Formula  Space group  System  Method  Remark  Result  lab value
Y2Fe14B  P42/mnm, no. 136  -  DFT (LDA)  in its own antiferromagnetic order  net magnetization 0.0 μB per atom  saturation moment per atom 1.85 μB (tetragonal, 4.2 K)
NZP-type RbTi2(PO4)3  -  -  optB86b-vdW  -  computed energy gap 2.8 eV  -
Mo3Sb7  Im-3m, no. 229  -  revTPSS  -  Mo spin moment 0.00 μ_B  -
K2CuIn3Se6  C2/c, no. 15  -  PBE0  -  computed energy gap 2.5 eV  -
C16 Zr2Ni  -  -  r2SCAN0  -  cell volume per atom 19 Å3/atom  volume 18.47 Å³/atom (diffraction)
η-TiNi3  P63/mmc, no. 194  -  PET-OMat (a learned potential that was trained on PBE), at its own relaxed structure and not DFT's  -  cell volume per atom 12 Å3/atom  volume 11.67 Å³/atom (diffraction)
Cs3Sb2Br9  P-3m1  -  DFT-r2SCAN  -  cell volume per atom 39 Å3/atom  volume 37.80 Å³/atom (diffraction)
C15 ZrFe2  Fd-3m, no. 227  -  DFT-r2SCAN  -  Zr spin moment 0.72 μ_B; Fe spin moment 2.51 μ_B  ordered moment -0.32 μB (single crystal, for Zr, 4.2 K, polarized and unpolarized neutron diffraction), ordered moment 2.11 μB (for Fe, leaving out a diffuse negative magnetisation, at 4.2 K, by polarised neutron diffraction, on a single crystal)
defect chalcopyrite CdIn2Te4  -  -  optB88-vdW  -  unit-cell parameter a 6.335 Å; c-axis lattice parameter 12.626 Å  a = 6.205, c = 12.401 Å (X-ray diffraction)
corundum-type Mg4Ta2O9  -  -  vdW-DF-cx  -  computed energy gap 4.3 eV  -
orthorhombic NiSi  Pnma, no. 62  -  revTPSS  -  B0 191 GPa  bulk modulus 165 GPa (powder, 300 K, synchrotron X-ray diffraction in a diamond anvil cell)
T′-phase Nd2CuO4  -  -  r2SCAN+rVV10  4f moments left out  Cu spin moment 0.48 μ_B  ordered moment 0.46 μB (for Cu, at a low temperature, by neutron scattering)
orthorhombic Ag8SiS6  -  -  revTPSS  it relaxed far from the starting structure  unit-cell parameter a 15.016 Å; lattice constant b 7.333 Å; c-axis lattice parameter 10.369 Å  a = 15.024, b = 7.428, c = 10.533 Å (diffraction, on the paper's own axes)
CsBi3Se5  Pnma, no. 62  -  DFT-HSE06  -  cell volume per atom 33 Å3/atom  volume 32.86 Å³/atom (293 K, diffraction)
CuAs2O4  P42/mbc, no. 135  -  vdW-DF-cx  -  cell volume per atom 15 Å3/atom  volume 14.65 Å³/atom (diffraction)
L21 Fe2MnSi  -  -  DFT-HSE06  -  cell volume per atom 13 Å3/atom  volume 10.92 Å³/atom (diffraction)
Ba2CuTeO6  C2/m, no. 12  -  revPBE+D3  -  cell volume per atom 15 Å3/atom  Ba2CuTeO6 (I4/m): volume 13.50 Å³/atom (diffraction)
Ni2MnGa  Fm-3m  -  r2SCANh  -  cell volume per atom 12 Å3/atom  -
Li2EuGeS4  I-42m, no. 121  -  r2SCANh  -  cell volume per atom 21 Å3/atom  -
Rb2In2(Te4O10)(TeO3)2  P-1  on the r2SCAN structure  mTASK  -  computed smallest valence-to-conduction band separation at the same k-point 4.44 eV  -
Os2Si3  Pbcn, no. 60  -  r2SCAN, corrected for spin-orbit coupling  -  computed energy gap 0.9 eV  band gap 2.3 eV (direct, approximate)
matlockite-type SrClF  P4/nmm, no. 129  -  HSE06+D3  -  computed smallest valence-to-conduction band separation at the same k-point 7.29 eV  -
TlGaTe2  I4/mcm, no. 140  -  HSE06+D3  -  E_f -0.4 eV atom⁻¹  -
SmAlO3  Pnma, no. 62  -  PBE+D3  of the electrons alone, at long wavelengths  optical index n 2.09; optical anisotropy Δn 0.0425  -